{"compound": "rhombohedral germanium(II) selenide", "system": "+2% biaxial strain in the (0001) plane, other dimensions held", "method": "PBEsol", "lowest optical phonon at the zone centre (negative if imaginary) [cm⁻¹]": 45.22}
{"compound": "W3MoS8", "space_group": "Pmm2", "method": "HSE06", "computed band gap [eV]": 1.36, "measured": "Mo0.25W0.75S2 (alloy, P63/mmc): optical gap 1.9 eV (1 layer, reflectance contrast at room temperature)"}
{"compound": "BaCaOS", "space_group": "R3m, #160", "method": "HSE06@PBE", "computed band gap [eV]": 3.38}
{"compound": "VNbO4", "space_group": "Cmmm, #65", "method": "HSEsol", "computed band gap [eV]": 0.00}